We ran MS2 on La2FeHfS6 (space group Fm-3m) and found that its effective mass of electrons is 0.36 mₑ.

When Sr2RuSnO6 (space group C2/m) (+2% biaxial strain in the (100) plane, other dimensions held) is calculated with PBE (remark: doubtful), the E(ε) − E(0) is 10.43 meV atom⁻¹.

We ran PBE on AgCoB2 (space group Amm2) and found that its mean density of states in a window of roughly ±0.2 eV centred on E_F is 0.412 states/eV per atom and its mean Fermi velocity ⟨v_F⟩ is 2.880 10⁵ m/s.

When BiAuNi2 (space group Fm-3m) is calculated with revPBE, the mean density of states in a window of roughly ±0.2 eV centred on E_F is 0.620 states/eV per atom and the mean Fermi velocity ⟨v_F⟩ is 4.593 10⁵ m/s.

When FeRuBi2O6 (space group R3) is calculated with MACE-MPA-0 (machine-learned potential), the Voigt–Reuss–Hill shear modulus is 39.74 GPa, the Hill Young's modulus E_H is 105.4 GPa, the stiffness matrix element C11 is 169.3 GPa, the stiffness matrix element C12 is 98.33 GPa, the stiffness matrix element C13 is 68.71 GPa and the stiffness matrix element C33 is 122.5 GPa.

When SnHfSSe3 (space group P3m1) (+2% biaxial strain in the (0001) plane) is calculated with PBE0, the theoretical band gap is 1.85 eV.

We ran PBE on PbSiO4 (space group I-4) (remark: without LO-TO splitting) and found that its highest-frequency Γ mode without LO–TO splitting is 863 cm⁻¹.

We ran PBEsol on an ultrathin sheet of MoV2O8 (+1% uniaxial strain along a shortest lattice vector) and found that its hole effective mass (harmonic mean over directions) is 6.642 mₑ.

When Zn2SSe (space group R-3m) is calculated with PBEsol, the cell volume per atom is 17.1 A^3/atom.

We ran PBE on NbSb2 (space group C2/m) (-3.6% biaxial strain in the (010) plane) and found that its mean density of states in a window of roughly ±0.2 eV centred on E_F is 0.205 states/eV per atom, its E(ε) − E(0) is 42.42 meV atom⁻¹ and its mean in-plane stress (negative in compression) is -8.377 GPa.

When W4SeTe7 (space group P3m1) is calculated with PBE (remark: doubtful), the effective mass of electrons is 0.52 mₑ.

When NbBiLi2O6 (space group R3) is calculated with PBEsol, the theoretical band gap is 1.51 eV.

When HfScSi (space group P6_3/mmc) is calculated with WC, the ΔH_f is -0.56 eV per atom.

We ran HSE06@PBE on SrZrO3 (space group Imma) (-2.4% biaxial strain in the (001) plane, other dimensions held) and found that its theoretical minimum direct energy gap is 5.610 eV.

When FeB (space group Pnma) is calculated with PBEsol, the cell volume per atom is 7.7 A^3/atom. In the lab, FeB (Pnma) shows a volume of 8.23 Å³/atom (300 K, diffraction).

When PdTe (space group R-3m) is calculated with rev-vdW-DF2, the mean density of states in a window of roughly ±0.2 eV centred on E_F is 0.533 states/eV per atom and the mean Fermi velocity ⟨v_F⟩ is 7.394 10⁵ m/s.

We ran PBE on TaW3Ge2Si6 (space group C2/m) and found that its cell volume per atom is 14.4 A^3/atom.

We ran WC on FePdCo2 (space group I4/mmm) and found that its mean density of states in a window of roughly ±0.2 eV centred on E_F is 1.006 states/eV per atom, its mean Fermi velocity ⟨v_F⟩ is 3.134 10⁵ m/s, its spin polarization near E_F is -70.59 % and its highest spin moment of any atom is 2.793 μ_B.

We ran PBE on TiZrO4 (space group C2/m) (+2.4% uniaxial strain along [010]) (remark: doubtful) and found that its effective mass of electrons is 2.39 mₑ.

When Sn2TiBa3O9 (space group P-3m1) is calculated with SevenNet-l3i5 (machine-learned potential), the stiffness matrix element C44 is 89.36 GPa.

When SnPbTl2Br6 (space group P4/m) (at 4 GPa) is calculated with HSEsol, the theoretical minimum direct energy gap is 0.804 eV.

We ran PBE on Al5PAs4 (space group I-4) and found that its cell volume per atom is 23.1 A^3/atom.

We ran HSE06 on MoWO4 (space group P-6m2) (+0.5% uniaxial strain along [1-100]) and found that its theoretical band gap is 0.93 eV.

We ran PBEsol on IrTi3Si4 (space group Pm) (-1.6% biaxial strain in the (001) plane) and found that its mean density of states in a window of roughly ±0.2 eV centred on E_F is 0.583 states/eV per atom, its E(ε) − E(0) is 5.823 meV atom⁻¹ and its mean in-plane stress (negative in compression) is -3.970 GPa.